AgCNS (space group Pnnm, orthorhombic), (001) plane strained biaxially by -1.5% by HSE06 → theoretical Eg^dir 3.455 eV, total energy per atom referenced to zero strain 0.604 meV/atom, avg. in-plane stress (+ = tension) -0.294 GPa
cobalt tribromide (space group C2/m, monoclinic) by BEEF-vdW → theoretical Eg^dir 0.972 eV
Bi₂Cs₂O₅ (space group P1, triclinic) by HSE06 → theoretical Eg^dir 2.600 eV
CsHBrI (space group Pm) by r²SCAN → theoretical Eg^dir 4.593 eV
ordered In₀.₇₅Ga₀.₂₅P (space group P4̄3m, cubic) by optB88-vdW → theoretical Eg^dir 0.644 eV [experiment: In0.75Ga0.25P (P63mc): band gap = 1.6 eV (nanostructure, 10 K, photoluminescence assigned to band-to-band emission)]
MgCaS₂O₈ (space group R3̄, rhombohedral) by PBE0+SOC → theoretical Eg^dir 9.010 eV
Y₂LuN₃ (space group Imm2, orthorhombic) by AM05 → theoretical Eg^dir 2.110 eV
SnAu₂BaS₂Se₂ (space group C2, monoclinic), at the lattice parameters of BaAg₂SnS₂Se₂ by HSE06 → theoretical Eg^dir 0.853 eV